Q: What does OFR2 give for tetragonal ScRhPt2 (space group P4/mmm) ([100] axis strained uniaxially by -2%)?
A: The cell volume per atom is 15.1 A^3/atom.

Task: estimate the AM05 result for Pt2CuAl (space group P4/mmm).
Answer: enthalpy of formation -0.71 eV atom⁻¹

Task: estimate the r2SCAN result for Zr2PdSi2 (space group Immm).
Answer: cell volume per atom 17.0 A^3/atom

Task: estimate the PBEsol result for monoclinic Mg2NbO3 (space group C2/m).
Answer: average DOS within approximately ±0.4 eV of the Fermi level 0.151 states/eV per atom, isotropic shear modulus μ (Hill approximation) 132.6 GPa, VRH Young's modulus 325.9 GPa, highest Gamma-point phonon wavenumber of the calculated cell 666.4 1/cm, νH 0.229 and polycrystalline P-wave velocity 8.332 km/s

Q: What does AM05 give for tetragonal MgCuZn2 (space group P4/mmm)?
A: The average DOS within approximately ±0.2 eV of the Fermi level is 0.226 states/eV per atom and the average band velocity magnitude at EF is 11.73 10⁵ m/s.

Task: estimate the RPA@PBEsol result for orthorhombic TiRhCoNi (space group Pmmm) (remark: doubtful: it includes the strain energy of another functional's geometry).
Answer: energy relative to the composition-weighted average of TiRhCo2 and TiRhNi2 in their P4/mmm forms -37.93 meV per atom

Q: What does LAK give for CdTiSeO6 (space group P312)?
A: The cell volume per atom is 11.9 A^3/atom.

Task: estimate the PBEsol result for Li2AcInSe3S (space group Cm).
Answer: cell volume per atom 23.6 A^3/atom

Task: estimate the PBEsol result for Al2NP (space group P3m1) (+1.6% biaxial strain in the (11-20) plane) (remark: without LO-TO splitting).
Answer: highest-frequency Γ mode without LO–TO splitting 621 1/cm

Task: estimate the TASK result for tetragonal Cs2SbO3F (space group I4mm).
Answer: harmonic mean of the directional hole effective masses 1.502 m_0

Q: What does SevenNet-0 (machine-learned potential) give for tetragonal ordered Cs0.5Rb0.5HCl2 (space group I422)?
A: The cell volume per atom is 29.9 A^3/atom.

Task: estimate the PBEsol result for Mg2SnGeO6 (space group R3).
Answer: harmonic mean of the directional hole effective masses 1.872 m_0, isotropic shear modulus μ (Hill approximation) 86.64 GPa, VRH Young's modulus 220.1 GPa, highest Gamma-point phonon wavenumber of the calculated cell 648.0 1/cm, energy relative to the composition-weighted average of MgGeO3 and MgSnO3 in their R-3 forms 10.86 meV per atom and νH 0.270

Q: What does PBEsol give for orthorhombic AuHg2BSe2S2 (space group Pmn21)?
A: The enthalpy of formation is -0.14 eV atom⁻¹.

Task: estimate the LDA result for monoclinic AlB4N3P2 (space group Cm).
Answer: average DOS within approximately ±0.2 eV of the Fermi level 0.131 states/eV per atom

Q: What does PET-OMAD-S+D3(BJ) (machine-learned potential) give for monoclinic ordered Mg0.5Zn0.5SiP2 (space group Cm)?
A: The bulk modulus is 84 GPa.

Q: What does rVV10 give for triclinic TaN2F4 (space group P-1) ([001] axis strained uniaxially by -1.5%) (remark: without LO-TO splitting)?
A: The highest-frequency Γ mode without LO–TO splitting is 2316 1/cm.

Q: What does HSE12 give for W2InGaO8 (space group Imm2) (at 1.5 GPa)?
A: The calculated energy gap is 0.00 eV.

Task: estimate the HSE06 result for tetragonal Ir2PtNi (space group I-4m2) (biaxially strained by +0.75% in the (001) plane).
Answer: calculated energy gap 0.00 eV

Task: estimate the r2SCAN result for orthorhombic Ti3N (space group Cmmm) (in the Ti3O lattice) (remark: without LO-TO splitting).
Answer: highest-frequency Γ mode without LO–TO splitting 706 1/cm

Task: estimate the r2SCAN result for rhombohedral Mg2BiS (space group R-3m).
Answer: wavenumber of the lowest-lying optical phonon at the Brillouin zone centre (negative if imaginary) 92.47 1/cm

Task: estimate the AM05 result for tetragonal RuNi2Si3 (space group P4/mmm).
Answer: calculated energy gap 0.00 eV

Task: estimate the PBEsol result for trigonal Cu2GeS3 (space group P31m).
Answer: enthalpy of formation -0.28 eV atom⁻¹
When Cu2GeS3 (Cc) is measured, the formation enthalpy is -213.7 kJ/mol (298 K, EMF with Cu4RbCl3I2 solid electrolyte).

Task: estimate the bond-order (force field) result for orthorhombic ordered Cd0.5Zn0.5Te (space group Pmm2) (biaxially strained by +1% in the (001) plane) (remark: without LO-TO splitting).
Answer: highest-frequency Γ mode without LO–TO splitting 234 1/cm

Q: What does MACE-MPA-0+D3(BJ) (machine-learned potential) give for orthorhombic LuSc3S3O4 (space group Amm2) (remark: doubtful: the cell and its end members may not have kept one structure)?
A: The energy relative to the composition-weighted average of Lu4S3O4 and Sc4S3O4 in their Amm2 forms is 12.75 meV per atom.